{"formula": "TiCoNi2Sb4", "sg": "P2/m, no. 10", "xc": "r²SCAN+rVV10", "volume per atom [Å^3/atom]": 18.1}
{"formula": "Mg2Ta8VBe36C28", "sg": "P4/mmm, no. 123", "xc": "r2SCAN", "modulus of rigidity [GPa]": 210, "elastic modulus [GPa]": 478}
{"formula": "AuIrO2", "sg": "R-3m, no. 166", "case": "(10-14)-oriented surface", "xc": "r2SCAN", "surface energy σ [J m⁻²]": 1.05}
{"formula": "La2YB3N6", "sg": "P-1", "xc": "r²SCAN+rVV10", "B0 [GPa]": 134}
{"formula": "Ti2Mo3Al5", "sg": "Cmmm, no. 65", "xc": "r2SCAN", "volume per atom [Å^3/atom]": 15.3}
{"formula": "Ti8C3N4", "sg": "C2/m, no. 12", "xc": "r2SCAN", "density [g/cm³]": 5.08, "energy relative to competing phases [meV per atom]": 26, "cohesion energy [eV atom⁻¹]": 6.80, "total density of states (TDOS) at EF [per eV per atom]": 0.26}
{"formula": "Y4TiSb5", "sg": "Pmmn, no. 59", "xc": "r²SCAN+rVV10", "volume per atom [Å^3/atom]": 28.0}
{"formula": "Ta3O4N", "sg": "P3c1", "xc": "r2SCAN", "volume per atom [Å^3/atom]": 11.9}
{"formula": "YIn3O6", "sg": "C2", "xc": "r2SCAN", "volume per atom [Å^3/atom]": 13.6}
{"formula": "InNbF8", "sg": "P2_12_12, no. 18", "xc": "r²SCAN+rVV10", "ΔHf [eV atom⁻¹]": -3.15}
{"formula": "La10ThCoNiSb11", "sg": "P1", "xc": "r2SCAN", "remark": "the magnetic order is undecided", "magnetic moment per atom [μB per atom]": 0.04}
{"formula": "Sc2Fe2Ge2C", "sg": "C2/m, no. 12", "xc": "r2SCAN", "density [g/cm³]": 5.77, "cohesion energy [eV atom⁻¹]": 5.21, "total density of states (TDOS) at EF [per eV per atom]": 0.352}
{"formula": "Ba4SnC3", "sg": "P2_1/m, no. 11", "xc": "r2SCAN", "modulus of rigidity [GPa]": 14, "elastic modulus [GPa]": 36}
{"formula": "MnFeB", "sg": "Ima2, no. 46", "xc": "r2SCAN", "magnetic moment per atom [μB per atom]": 1.61}
{"formula": "Sc2Te3", "sg": "Fddd, no. 70", "xc": "r²SCAN+rVV10", "volume per atom [Å^3/atom]": 29.7, "lab value": "volume 29.41 Å³/atom (298 K, diffraction)"}
{"formula": "Sr2Sc2O5", "sg": "Pnna, no. 52", "xc": "r2SCAN", "density [g/cm³]": 4.54, "energy relative to competing phases [meV per atom]": 118, "cohesion energy [eV atom⁻¹]": 6.25}
{"formula": "Au2Sc2SnS4", "sg": "Cm", "xc": "r²SCAN+rVV10", "volume per atom [Å^3/atom]": 20.6}
{"formula": "LaBiZnO4", "sg": "Pca2_1, no. 29", "xc": "r²SCAN+rVV10", "volume per atom [Å^3/atom]": 15.1}
{"formula": "Mg3V4(PO4)6", "sg": "P-1, no. 2", "xc": "r²SCAN+U", "density [g/cm³]": 3.45, "energy relative to competing phases [meV per atom]": -5}
{"formula": "YFeSc2O6", "sg": "P21", "xc": "r²SCAN+U", "volume per atom [Å^3/atom]": 11.3}
{"formula": "Ni3Al4", "sg": "I4/mmm, no. 139", "xc": "r2SCAN", "ΔHf [eV atom⁻¹]": -0.62}
{"formula": "MgMnTc2O6", "sg": "R3, no. 146", "xc": "r²SCAN+U", "calculated smallest direct gap [eV]": 1.77}
{"formula": "Nb3WC4", "sg": "R-3m, no. 166", "xc": "r2SCAN", "density [g/cm³]": 9.43, "energy relative to competing phases [meV per atom]": 154, "cohesion energy [eV atom⁻¹]": 7.59, "total density of states (TDOS) at EF [per eV per atom]": 0.50}
{"formula": "La2PNSe4", "sg": "P2_1, no. 4", "xc": "r²SCAN+rVV10", "ΔHf [eV atom⁻¹]": -1.52}
{"formula": "Li4CrSi5N10", "sg": "Cm, no. 8", "xc": "r2SCAN", "modulus of rigidity [GPa]": 105, "elastic modulus [GPa]": 256}
{"formula": "InAs", "sg": "P4_2/mnm, no. 136", "xc": "r²SCAN+rVV10", "magnetic moment per atom [μB per atom]": 0.00}
{"formula": "Cr5AlC4", "sg": "P63/mmc", "xc": "PBEsol", "modulus of rigidity [GPa]": 111, "elastic modulus [GPa]": 279}
{"formula": "Na2Ti5Se8", "sg": "C2/m, no. 12", "xc": "r2SCAN", "modulus of rigidity [GPa]": 37, "elastic modulus [GPa]": 92}
{"formula": "MnP-type FeAs", "sg": "Pnma", "case": "(011) surface", "xc": "r2SCAN", "surface energy σ [J m⁻²]": 1.09}
{"formula": "Co2MnSiO6", "sg": "P2_1/c, no. 14", "xc": "r²SCAN+U", "volume per atom [Å^3/atom]": 10.2}
{"formula": "AuRuF7", "sg": "P21", "xc": "r²SCAN+rVV10", "calculated smallest direct gap [eV]": 0.85}
{"formula": "Ti2RuO", "sg": "P6_3/mmc, no. 194", "xc": "r2SCAN", "ΔHf [eV atom⁻¹]": -1.52}